r2SCAN meta-GGA predicts that rhombohedral ordered ZnTe0.2Se0.8 (R3m) has a bulk/shear modulus ratio of 2.12, a longitudinal acoustic velocity of 4.31 km s⁻¹, a shear wave velocity of 2.32 km s⁻¹, an average sound speed v_avg of 2.59 km s⁻¹, a θ_D of 268 K and a lower limit of lattice thermal conductivity of 0.60 W/(m K).
r2SCAN meta-GGA gives cubic K2CeUO6 (potassium cerium uranium oxide) (Fm-3m) an energy above the hull (EAH) of 32 meV atom⁻¹, a cohesive energy of the solid of 5.90 eV atom⁻¹, a ρ of 5.68 g/cm³ and an energy of formation including the spin-orbit interaction of -3.109 eV atom⁻¹.
HSE06 hybrid DFT gives LiNi(CO3)(SO4) (P21) a max abs(m) in Ni atomic spheres of 1.42 Bohr magnetons and a max abs(m) in O atomic spheres of 0.17 Bohr magnetons.
r2SCAN meta-GGA gives cubic Gd-Ni-Al compound Gd3Ni6Al2 (Im-3m) a mean atomic volume of 16.1 Å³/atom. As measured, it has a volume of 16.43 Å³/atom (diffraction).
r2SCAN meta-GGA gives monoclinic MoTe2O7 (P21/c) a principal EFG component V_zz at the Mo site of 12.1 ×10²¹ V/m², an EFG asymmetry parameter η at the Mo site of 0.47, a magnitude of C_Q(Mo) of 6.41 MHz and a highest zero-field quadrupole resonance frequency of the Mo nuclei of 1.85 MHz.
r2SCAN meta-GGA predicts that tetragonal Sc-Ir-Pt compound Sc5Ir4Pt (P4/mmm) has an interband part of Im ε(ω) at a photon energy of 0.5 eV of 67, an interband part of Im ε(ω) at a photon energy of 0.75 eV of 66, an interband part of Im ε(ω) at a photon energy of 1 eV of 49, an interband part of Im ε(ω) at a photon energy of 1.25 eV of 36, an interband part of Im ε(ω) at a photon energy of 1.5 eV of 21 and an interband part of Im ε(ω) at a photon energy of 2 eV of 10.
r2SCAN+rVV10 gives monoclinic CaAgSn2Te4 (calcium silver tin telluride) (P2/m) a CIE L* of 71, an a* coordinate in CIELAB color space of -1, a CIELAB b* (+ yellow, − blue) of -7 and a chroma in the CIE L*a*b* colour space of 7.
r2SCAN meta-GGA predicts that LaScPt2Al (I-4m2) has a Bader volume averaged over La sites of 22.1 Å^3, a Bader volume averaged over Sc sites of 10.9 Å^3, a Bader volume averaged over Pt sites of 31.4 Å^3 and a Bader volume averaged over Al sites of 9.9 Å^3.
r2SCAN meta-GGA predicts that LaScPt2Ge2 (P-3m1) has a single-crystal elastic constant C11 of 243 GPa, a single-crystal elastic constant C12 of 115 GPa, a single-crystal elastic constant C13 of 64.6 GPa, a single-crystal elastic constant C33 of 166 GPa, a single-crystal elastic constant C44 of 46.6 GPa and a single-crystal elastic constant C14 of 13.7 GPa.
r2SCAN+rVV10 shifted to the HSE06 gap gives monoclinic K2NaPmBr6 (potassium sodium promethium bromide) (P21/c) (remark: 4f levels left out) a direct optical absorption onset E_onset at 1 μm⁻¹ of 5.62 eV, a theoretical offset of the absorption onset above the band gap of 0.05 eV, a direct optical absorption onset E_onset at 10 μm⁻¹ of 5.71 eV, an α_dir(589 nm) of 0.00 per μm and a η_max of an ideal 0.5 μm thick solar cell (direct transitions only) of 0.0 %.
r2SCAN meta-GGA predicts that WRhPd (Cmcm) has a principal EFG component V_zz at the W site of 4.46 ×10²¹ V/m², an EFG asymmetry parameter η at the W site of 0.08, a principal EFG component V_zz at the Rh site of 4.44 ×10²¹ V/m², an EFG asymmetry parameter η at the Rh site of 0.87, a principal EFG component V_zz at the Pd site of -4.25 ×10²¹ V/m² and an EFG asymmetry parameter η at the Pd site of 0.56.
r2SCAN+U gives tetragonal FeIn2O4 (iron indium oxide) (I41/amd) an electron effective mass in the ab plane of 0.27 m0 and an electron effective mass along the c axis of 0.26 m0.